Crystal & Symmetry & Functional & Remark & Result & measured \\
\hline
Ag$_2$Cu$_7$Pt$_3$ & P-4m2 & EAM (force field) & - & elastic constant C44 66.20 GPa & - \\
AlAs$_3$In$_2$ & P3m1 & DFT-PBE & doubtful & elastic constant C44 24.47 GPa; Poisson's ratio (Hill average) 0.285; Vickers hardness (empirical estimate) 3.745 GPa; longitudinal speed of sound in a polycrystal 4.126 km/s; transverse speed of sound in a polycrystal 2.261 km/s; elastic Debye temperature 248.8 K & - \\
Cd5ZnS5Se & P31m & PET-OMat-S (machine-learned potential) & - & elastic constant C44 16.69 GPa; Poisson's ratio (Hill average) 0.343; longitudinal speed of sound in a polycrystal 4.085 km/s; transverse speed of sound in a polycrystal 2.000 km/s; elastic Debye temperature 226.6 K & - \\
Ag$_2$AlMg & Fm-3m & DFT-r2SCAN & - & elastic constant C44 67.21 GPa; Poisson's ratio (Hill average) 0.320 & - \\
HfN$_7$Ti$_6$ & I4/mmm & GFN1-xTB (tight binding) & - & elastic constant C44 102.0 GPa; Poisson's ratio (Hill average) 0.291; longitudinal speed of sound in a polycrystal 7.211 km/s; transverse speed of sound in a polycrystal 3.914 km/s; elastic Debye temperature 618.4 K & - \\
BrCl$_3$Cu$_4$ & P3m1 & PET-MAD-S 1.6 (machine-learned potential) & - & elastic constant C44 8.30 GPa; Poisson's ratio (Hill average) 0.415; longitudinal speed of sound in a polycrystal 3.959 km/s; transverse speed of sound in a polycrystal 1.508 km/s; elastic Debye temperature 187.7 K & - \\
AlBiCa$_4$ & P4mm & PET-MAD-S 1.6 (machine-learned potential) & - & elastic constant C44 20.85 GPa; Poisson's ratio (Hill average) 0.260; longitudinal speed of sound in a polycrystal 3.948 km/s; transverse speed of sound in a polycrystal 2.247 km/s; elastic Debye temperature 231.5 K & - \\
Al$_4$InN$_5$ & R3m & SevenNet-0 (machine-learned potential) & - & elastic constant C44 72.53 GPa; Poisson's ratio (Hill average) 0.298; Vickers hardness (empirical estimate) 13.16 GPa; longitudinal speed of sound in a polycrystal 8.521 km/s; transverse speed of sound in a polycrystal 4.574 km/s; elastic Debye temperature 670.3 K & - \\
CoFePt & I4mm & PET-OMat-S (machine-learned potential) & - & elastic constant C44 82.20 GPa; Poisson's ratio (Hill average) 0.398; longitudinal speed of sound in a polycrystal 4.216 km/s; transverse speed of sound in a polycrystal 1.735 km/s; elastic Debye temperature 248.8 K & - \\
Fe2Co3Ni3 & P-4m2 & PET-OMat-S (machine-learned potential) & - & elastic constant C44 138.0 GPa & - \\
wurtzite CdTe & P63mc & PET-OMAD-S (machine-learned potential) & - & elastic constant C44 11.52 GPa; Poisson's ratio (Hill average) 0.354; longitudinal speed of sound in a polycrystal 3.153 km/s; transverse speed of sound in a polycrystal 1.498 km/s; elastic Debye temperature 154.4 K & CdTe (F-43m): Poisson's ratio 0.4, Debye temperature 158 K (from elastic constants, from measured elastic constants); CdTe (zincblende, F-43m): longitudinal speed of sound 3.35 km/s, transverse speed of sound 1.7 km/s (300 K) \\
SmY & P6$_3$/mmc & MACE-MPA-0 (machine-learned potential) & not the ground state & elastic constant C44 23.57 GPa; Poisson's ratio (Hill average) 0.242; longitudinal speed of sound in a polycrystal 3.514 km/s; transverse speed of sound in a polycrystal 2.050 km/s; elastic Debye temperature 211.0 K & - \\
HfTa2C3 & I4/mmm & MACE-MPA-0 (machine-learned potential) & - & elastic constant C44 206.8 GPa & - \\
LuIn2GaO6 & P-6m2 & MACE-MPA-0 (machine-learned potential) & - & elastic constant C44 64.64 GPa; Poisson's ratio (Hill average) 0.337; longitudinal speed of sound in a polycrystal 5.633 km/s; transverse speed of sound in a polycrystal 2.791 km/s; elastic Debye temperature 394.9 K & - \\
Co$_2$RhRu & R-3m & MACE-MPA-0 (machine-learned potential) & - & elastic constant C44 113.1 GPa; Poisson's ratio (Hill average) 0.266; longitudinal speed of sound in a polycrystal 6.190 km/s; transverse speed of sound in a polycrystal 3.496 km/s; elastic Debye temperature 495.5 K & - \\
CaIn$_3$NaP$_4$ & P-43m & DFT-PBE & - & elastic constant C44 18.31 GPa; Poisson's ratio (Hill average) 0.326; longitudinal speed of sound in a polycrystal 4.468 km/s; transverse speed of sound in a polycrystal 2.269 km/s; elastic Debye temperature 252.6 K & - \\